Computed values

* Mg3SiGe2N6 (P31m, no. 157): GGA-PBEsol (remark: doubtful) hole mass (harmonic mean over directions) 0.669 m_e
* Si5CGe4 (I-4m2, no. 119): PET-OMAD-S (machine-learned potential) elastic constant C44 64.21 GPa
* Cd5HgS3Te3 (Pm, no. 6): GGA-PBE lattice constant a 7.676 Å, lattice constant b 4.454 Å, lattice constant c 10.86 Å
* Pt2GeSi (P21/m), (010) surface, 5.5 Å film: LDA (remark: doubtful: it includes the strain energy of another functional's geometry) surface energy 1.8 J/m2
* ZnSn3O4, atomically thin sheet: HSE06@PBE theoretical band gap 3.5 eV
* Y2AlSi2 (Immm, no. 71): PET-OMAD-S (machine-learned potential) volume 20 Å³/atom; vs experimental value: volume 20.17 Å³/atom (diffraction)
* SnSe2 (Fd-3m): HSE06@PBE theoretical band gap 0.9 eV; vs experimental value: SnSe2 (P-3m1): band gap 1.02 eV
* Al3PAs2 (P3m1, no. 156), neutral P-on-Al antisite defect (PAl) (next to 1 As and 3 P), biaxially strained by +1.2% in the (0001) plane ({111} in cubic notation), cell of 24 atoms, elemental reference states: LAK (remark: doubtful: it includes the strain energy of another functional's geometry) defect formation energy 3.5 eV
* Ta2Nb2P3N (C2, no. 5): PET-MAD-S 1.6 (machine-learned potential) shear modulus (Hill average) 129.0 GPa, Young's modulus (Hill average) 319.5 GPa, highest zone-centre vibration of the computed cell 484.6 cm⁻¹, energy of mixing from TaNbP2 and TaNbN2 in the Imm2 structure 218.8 meV/atom, Poisson's ratio (Hill average) 0.238, longitudinal speed of sound in a polycrystal 6.364 km/s
* BaCoNiAs2 (I-4m2, no. 119), (100) slab, film thickness 5.9 Å: LDA (remark: doubtful: it includes the strain energy of another functional's geometry) surface energy 1.2 J/m2
* GaAlAsSb (R3m, no. 160), (11-20) slab, film thickness 8.3 Å: LDA mean distance to the nearest neighbour 2.473 Å, distance between the film's outermost nuclei 7.107 Å, shortest distance between two atoms 2.412 Å
* MgSiO3 (C2/m, no. 12), (100) slab, film thickness 20.7 Å: GGA-PBE electron affinity 3.2 eV